crystal, symmetry, case, theory, result, measured
Ba2(BO3)(NO3), "P21/m, No. 11", -, r2SCAN, density 3.98 g/cm³; cohesive energy 5.40 eV/atom, -
RbAgO2, "Pmmm, No. 47", -, r2SCAN+rVV10, formation energy -0.79 eV per atom, -
YbAuSb, "F-43m, No. 216", -, r2SCAN, formation energy -0.93 eV per atom, -
BaCoOS, Cmcm, -, PBEsol+U+V (U and V by linear response), largest moment of an atom by PBEsol+U+V 2.36 μB, -
germanium triphosphide (GeP3), "R-3m, No. 166", -, PBE, density 3.75 g/cm³; energy above competing phases 4 meV/atom; cohesive energy 3.55 eV/atom; states at Fermi level 0.22 per eV per atom, -
ScCrV2O6, R3, -, r2SCAN+U, largest atomic moment 2.43 μB; magnetisation 0.00 T; lead of parallel spins over the best other order -8.5 meV per magnetic atom, -
L12 HfRh3, -, no spin, r2SCAN, volume 15.0 Å³ per atom, HfRh3 (Pm-3m): volume = 14.96 Å³/atom (diffraction)
CaNi2, P63/mmc, -, PBE, volume 15.6 Å³ per atom, -
LiCrGe, "F-43m, No. 216", -, PBE, largest atomic moment 3.02 μB; magnetisation 0.68 T; size of the spin polarisation at Fermi level 99 %; lead of parallel spins over the best other order 185 meV per magnetic atom, -
Tm5Re2O12, "C2/m, No. 12", -, PBE, volume 12.8 Å³ per atom, "volume = 13.16 Å³/atom (293 K, diffraction)"
Mn2OS, "P-4m2, No. 115", -, PBE, calculated band gap 0.62 eV, -
CeW2B6, "Immm, No. 71", -, PBE, density 10.03 g/cm³; energy above competing phases 6 meV/atom; cohesive energy 7.02 eV/atom; states at Fermi level 0.25 per eV per atom, -